crystal & symmetry & case & observed & theory & remark & result \\
\hline
intermetallic Mg$_{2}$TiAu$_{3}$ & P4/mmm & - & - & HSE06 hybrid DFT & - & density of states within about 0.2 eV of the Fermi energy 0.356 states/eV per atom; spin polarization near E$_{F}$ 3.77 %; maximum local spin moment 1.016 μB \\
(110)-oriented intermetallic SrSc$_{4}$Ni$_{5}$ surface & P4/mmm & 6.8 Å thick & - & GGA-PBEsol & - & surface energy per unit area 1.24 J m-2 \\
CsMoO3 & P21/m & (001) surface, 14.2 Å film & - & GGA-PBEsol & - & maximum local spin moment 0.862 μB \\
Ta$_{2}$PdS$_{6}$ (tantalum palladium sulfide) & C2/m & Se at the S position (Se$_{\mathrm{S}}$) (site 2 of 3), 1/18 substitution & - & r²SCAN+D3(BJ) & - & a-axis lattice constant 11.90 angstrom; b 3.283 angstrom; c 10.04 angstrom; mean distance between the dopant and its 3 nearest neighbours 2.546 angstrom; atomic volume change ΔΩ/Ω$_{0}$ 1.156 % \\
InGa$_{5}$Se$_{5}$S & Cm & neutral missing Ga atom (V$_{\mathrm{Ga}}$) (site 2 of 5), 36-atom supercell, elemental reference states & - & PET-OMAD-S+D3(BJ) (machine-learned potential) & - & formation enthalpy 2.78 eV \\
ZrPo & P6$_{3}$/mmc & - & volume 24.30 Å³/atom (diffraction) & r2SCAN meta-GGA & - & mean atomic volume 26.1 Å³/atom \\
YIr$_{2}$P$_{2}$ (yttrium iridium phosphide) & P4/nmm & (100) facet, 8.2 Å thick & - & r2SCAN meta-GGA & - & density of states within about 0.2 eV of the Fermi energy 0.378 states/eV per atom \\
La$_{2}$Ni$_{3}$AlGe$_{4}$ (lanthanum nickel aluminum germanide) & P$\bar{4}$m2 & - & - & GGA-PBEsol & - & C$_{33}$ 168.6 GPa; C$_{44}$ 61.34 GPa; Hill-averaged Poisson ratio 0.299 \\
Sr$_{2}$Cu$_{3}$O$_{5}$ (strontium copper oxide) & Cmmm & (100) facet, 3.9 Å thick & - & GGA-PBEsol & - & E$_{vac}$ − E$_{F}$ 4.38 eV \\
SnZnTe2 & P63mc & - & - & r²SCAN+D3(BJ) & - & hole effective mass m$_{h}$* harmonically averaged over directions 0.283 m₀ \\
Ga5AlN5As & P3m1 & neutral As vacancy, 48-atom cell, from the pure elements & - & r2SCAN meta-GGA & doubtful: it includes the strain energy of another functional's geometry & formation enthalpy -0.93 eV \\
ZrTiN (zirconium titanium nitride) & C2/m & - & - & r²SCAN+SOC & - & density of states within about 0.2 eV of the Fermi energy 0.760 states/eV per atom \\
VGeSb & - & (100) film, about 7 Å thick (on the ordered crystal's own axes), with Ti for the outermost V & - & HSE06 hybrid DFT & - & theoretical E$_{gap}$ 0.00 eV \\
MgCdZnO3 & P63mc & - & - & r2SCAN meta-GGA & - & a-axis lattice constant 3.334 angstrom; c 16.47 angstrom \\
HfTaS2Se2 & P2/m & - & - & r²SCAN+D3(BJ) & - & mean atomic volume 22.0 Å³/atom \\
(11$\bar{2}$0)-oriented intermetallic Ba$_{2}$MgAu surface & R3m & 19.0 Å thick & - & HISS & doubtful: it includes the strain energy of another functional's geometry & surface energy per unit area 0.43 J m-2 \\
diplatinum silicide & I4/mmm & Zn at the Pt position (Zn$_{\mathrm{Pt}}$), 1/16 substitution & - & MS-PBEl & doubtful: it includes the strain energy of another functional's geometry & substitutional energy 1.69 eV \\
(100)-oriented In$_{2}$BP$_{3}$ surface & I$\bar{4}$m2 & 7.5 Å thick & - & sX-LDA & - & valence band maximum below the vacuum level 4.83 eV \\
ZnZr & Pm-3m & neutral O interstitial, 32-atom cell, Zr-rich & - & MACE-MPA-0 (machine-learned potential) & - & formation enthalpy -3.46 eV \\
In4NP2As & Cm & (010) surface, 6.0 Å film & - & r2SCAN meta-GGA & - & surface energy per unit area 0.69 J m-2 \\
ordered In$_{0.875}$Ga$_{0.125}$As$_{0.625}$Sb$_{0.375}$ & R3m & neutral antisite As on the In sublattice (As$_{\mathrm{In}}$) (site 5 of 7), supercell size: 48 atoms & - & HSE12 & - & theoretical HOMO-LUMO energy gap ΔE$_{HL}$ 0.000 eV \\
ordered NbMo$_{0.5}$W$_{0.5}$O$_{5}$ & P$\bar{4}$m2 & - & - & r2SCAN meta-GGA & - & mass per unit volume 5.266 g/cm^3; average bond length from Mo to its 4 closest atoms 1.807 angstrom \\
intermetallic Sc$_{2}$RhPd & P4/mmm & Ni at the Pd position (Ni$_{\mathrm{Pd}}$), 1/8 substitution & - & r2SCAN meta-GGA & - & a-axis lattice constant 3.218 angstrom; c 6.593 angstrom; mean distance between the dopant and its 14 nearest neighbours 2.986 angstrom; atomic volume change ΔΩ/Ω$_{0}$ -0.741 % \\
(10$\bar{1}$0)-oriented D019 trititanium aluminide surface & - & 19.7 Å thick & - & r2SCAN meta-GGA & - & average nearest-neighbor distance 2.785 angstrom; film thickness measured between the outermost atomic centers 18.04 angstrom; minimum nearest-neighbour distance 2.717 angstrom \\